DFT results

formula; symmetry; system; theory; remark; result; experimental value
MnNb; #221; -; AM05; -; "density of states within about 0.2 eV of the Fermi energy 0.346 states/eV per atom; mean magnitude of the group velocity on the Fermi surface 6.142 10⁵ m/s"; -
CdPbSe2; #12; -; optB88-vdW; doubtful: it includes the strain energy of another functional's geometry; mixing enthalpy with respect to Fm-3m PbSe and Fm-3m CdSe 7.591 meV atom⁻¹; -
TiCo2Ge; Fm-3m; -; PET-OMat-S (machine-learned potential); without LO-TO splitting; highest-frequency Γ mode without LO–TO splitting 252 cm-1; -
CsKAu2Se2; Amm2; -; PBEsol; -; highest zone-center phonon frequency of the computed cell 236.0 cm-1; -
Ge2MoTi2; #12; -; PBEsol; -; lowest ω_opt(Γ) (< 0 if imaginary) 59.85 cm-1; -
L10 FePt; P4/mmm; +3% uniaxial strain along [100]; AM05; -; V/N 13.5 Å3/atom; unstrained FePt (P4/mmm): volume 13.70 Å³/atom (diffraction)
Ge2LaPdZn; #119; -1% (110) biaxial strain; PET-MAD-S 1.6 (machine-learned potential); -; "strain-induced change in total energy 1.739 meV atom⁻¹; avg. in-plane stress (+ = tension) -1.439 GPa"; -
Cl6Cs2Hf; #225; -; PBEsol; -; V/N 30.8 Å3/atom; -
Mg3Zn3S2Se4; Cm; -; PBEsol; -; "average high-frequency dielectric constant 5.651; static refractive index n(0) averaged over directions 2.377"; -
Mg2Zn3CdS2Se4; P1; -; DD-r2SCANH; -; calculated E_gap 3.51 eV; -
CdCuO4V; #8; -; r2SCAN; -; lowest ω_opt(Γ) (< 0 if imaginary) 76.38 cm-1; -
H6PdSr; #166; -; PET-MAD-S 1.6 (machine-learned potential); without LO-TO splitting; highest-frequency Γ mode without LO–TO splitting 2118 cm-1; -
F4La3O4Y; #107; -; PBEsol; -; low-frequency dielectric constant 15.1; -
CuKNa2O2; #139; -; LC-ωPBE; -; calculated E_gap 8.55 eV; -
BaO6SrTaTl; #216; -; LDA; doubtful: it includes the strain energy of another functional's geometry; formation energy per atom -2.77 eV/atom; -
YInGe2O7; C2; +2% biaxial strain in the (001) plane; PET-OMAD-S (machine-learned potential); -; "strain-induced change in total energy 5.539 meV atom⁻¹; avg. in-plane stress (+ = tension) 3.317 GPa"; -
Al2GaInSb4; #38; -; PBEsol; -; θD from the mean sound velocity 246.8 K; -
AlLuO6Y2; #148; -2% (10-10) biaxial strain; HSE06; -; calculated E_gap 5.74 eV; -
AsMoP; #36; -2.25% (001) biaxial strain; WC; -; density of states within about 0.2 eV of the Fermi energy 0.163 states/eV per atom; -
La2O12Ta2Y3; #12; -; PBEsol; -; "transverse acoustic velocity vT in polycrystalline form 3.082 km/s; θD from the mean sound velocity 426.4 K"; -
BaHfSe3; R-3c; -; SCAN+rVV10; -; conduction-band effective mass 0.30 m₀; -
Cu2ZnSnS4; P-42m; -2.4% biaxial strain in the (001) plane; rVV10; -; V/N 20.3 Å3/atom; unstrained Cu2ZnSnS4 (I-4): volume 20.02 Å³/atom (293 K, diffraction)
VFe2; Immm; -; r2SCAN; doubtful; V/N 12.3 Å3/atom; -
LiMoTiZr; #216; -; PBEsol; without LO-TO splitting; highest-frequency Γ mode without LO–TO splitting 422 cm-1; -